DFT results

Formula & Method & Vibrationally corrected r²SCAN volume at 300 K [Å³ per atom] & lab value \\
\hline
Zr₂La₂O₇ pyrochlore & r²SCAN, at 300 K with vibrations & 14.54 & volume = 14.26 Å³/atom (diffraction) \\